| Formula | Space group | System | Theory | Remark | ω_max(Γ) [cm^-1] | observed |
|---|---|---|---|---|---|---|
| CoAuCuSn3 | P-3m1 | - | MACE-MPA-0 (machine-learned potential) | without LO-TO splitting | 211 | - |
| NaAlW2O8 | P-3m1 | - | PBEsol | without LO-TO splitting | 1026 | - |
| Mn2CrSnS6 | R3 | - | SevenNet-0 (machine-learned potential) | without LO-TO splitting | 291 | - |
| Rh4AuCd3 | P4/mmm | - | PET-OMat-S (machine-learned potential) | without LO-TO splitting | 202 | - |
| Ti6CoPd | Pm-3 | - | r2SCAN | without LO-TO splitting | 294 | - |
| CdGaAlSe2TeS | P1 | - | PET-OMAD-S+D3(BJ) (machine-learned potential) | without LO-TO splitting | 435 | - |
| HgAlNO | Pmma | - | MACE-MPA-0 (machine-learned potential) | without LO-TO splitting | 876 | - |
| AsInO3 | Pnma | - | SevenNet-l3i5 (machine-learned potential) | without LO-TO splitting | 678 | - |
| HgMg4S3Se2 | Imm2 | - | PET-MAD-S 1.6 (machine-learned potential) | without LO-TO splitting | 376 | - |
| SnPtSSe3 | Pm | - | BEEF-vdW | without LO-TO splitting | 286 | - |
| Ta3Ru2CN4 | P3m1 | - | PBEsol | without LO-TO splitting | 647 | - |
| CoNi2In3 | P4/mmm | - | PBEsol | without LO-TO splitting | 197 | - |
| chalcopyrite MgSiN2 | I-42d | -1.2% biaxial strain in the (001) plane | PBEsol | without LO-TO splitting | 870 | unstrained MgSiN2 (wurtzite-derived orthorhombic, Pna21): highest zone-centre phonon = 1026 cm⁻¹ (powder, Raman) |
| Cd3Hg2S3Te2 | I-4m2 | - | Stillinger-Weber (force field) | without LO-TO splitting | 372 | - |
| W4SO7 | R3 | - | PET-OMat-S (machine-learned potential) | without LO-TO splitting | 638 | - |
| anti-CdCl2-type Cs2O | - | under biaxial strain of +3% in the (0001) plane, other dimensions fixed | LDA | without LO-TO splitting | 303 | - |